Simulation summary

Formula  Symmetry  Case  Theory  Remark  Result  lab value
As2Te3  R-3c  -  WC  -  density of states within about 0.2 eV of the Fermi level 0.166 states/eV per atom  -
Fe13Ge3  Pm-3m  +1.5% biaxial strain in the (001) plane, other dimensions held  MACE-MPA-0 (machine-learned potential)  -  energy relative to the unstrained cell 6.441 meV/atom; mean in-plane stress, positive in tension 5.516 GPa  -
HgScAlSe2Te2  C2  -  r2SCAN  -  energy of formation -0.8 eV per atom  -
La2Sc4Bi2S  Cm  -  PBEsol  -  density of states within about 0.2 eV of the Fermi level 1.045 states/eV per atom  -
Ba5Si  P4/mmm  -  PBEsol  -  volume 48 Å³ per atom  -
ordered SrHf0.5Ti0.5O3  P4/mmm  at 5 GPa  HSE06  -  change in volume -2.554 %  -
Cu2AlBSe4  I-4  -  r2SCAN  -  hole mass (harmonic mean over directions) 0.505 m_e; shear modulus (Hill average) 39.48 GPa; Young's modulus (Hill average) 102.2 GPa; elastic constant C11 116.6 GPa; elastic constant C12 62.13 GPa  -
SbF3  P6_3  at 4 GPa  HSE06+BSE  -  binding energy of the lowest direct exciton 0.954 eV; energy of the lowest bright exciton 5.127 eV; refractive index at 589 nm with excitons 1.896  SbF3 (Ama2) at ambient pressure: refractive index 1.629 (powder, at 589 nm, greatest principal value, grain immersion in white light)
In5AlP6  Pm  +1.5% biaxial strain in the (010) plane  GLLB-SC  -  mean electron mass 0.10 electron masses  -
SrMnP  P4/nmm  at 4.5 GPa  r2SCAN  doubtful  shear modulus (Hill average) 38.15 GPa; Young's modulus (Hill average) 94.90 GPa; elastic constant C11 156.2 GPa; elastic constant C12 64.77 GPa; elastic constant C13 39.96 GPa; elastic constant C33 52.64 GPa  -
ReSnTeS2Se  Cm  +1.5% biaxial strain in the (010) plane  r2SCAN  -  volume 25 Å³ per atom  -
PbCdSn2Se4  P-1  -  optB88-vdW  doubtful: it includes the strain energy of another functional's geometry  energy relative to the P2/m order -5.641 meV/atom  -
alpha-Fe  -  -1.6% uniaxial strain along [111]  PBEsol  -  density of states within about 0.2 eV of the Fermi level 0.947 states/eV per atom; mean Fermi velocity 4.202 10⁵ m/s; spin polarisation near the Fermi level 43.02 %; largest spin moment on one atom 2.063 μB; magnetocrystalline anisotropy (positive for an easy axis) -0.007 meV/atom; magnetocrystalline anisotropy per volume (positive for an easy axis) -0.100 MJ/m³  unstrained Fe (Im-3m): ordered moment 2.18 μB (for Fe, spin moment, 3d plus 4s, neutron diffraction); unstrained Fe (bcc, Im-3m): magnetic anisotropy constant 0.0481 MJ/m³ (298 K)
VNi5As  P4/mmm  -  HSE06  -  theoretical band gap 0.0 eV  -
CoCu3  Cmmm  -  r2SCAN  -  energy of formation 0.1 eV per atom  -
cubic antiperovskite Ba3SnO  -  +1.5% biaxial strain in the (001) plane  SCAN+rVV10  -  volume 33 Å³ per atom  unstrained Ba3SnO (Pm-3m): volume 32.34 Å³/atom (diffraction)
ordered ZnS0.5Se0.5  P-4m2  -  PBEsol  -  volume 21 Å³ per atom  -
Hf2SiPTe2  P-4m2  -  LAK  doubtful: it includes the strain energy of another functional's geometry  energy of formation -0.7 eV per atom  -
87R-SiC  -  +2.4% biaxial strain in the (0001) plane  Tersoff (force field)  -  energy relative to the unstrained cell 20.96 meV/atom; mean in-plane stress, positive in tension 12.93 GPa  -
Mn4C2PSe  P-6m2  -  BEEF-vdW  -  theoretical band gap 0.0 eV  -
Pb3Sn2CdTe6  C2/m  -  HSE06  -  theoretical band gap 0.4 eV  -
LaSbO4  I4_1/a  -  HSE06  doubtful  hole mass (harmonic mean over directions) 1.267 m_e  -
IrGa2Al6  P-62m  -  r2SCAN  -  volume 16 Å³ per atom  -
CrRh2  Pnma  -  LDA  -  theoretical band gap 0.0 eV  -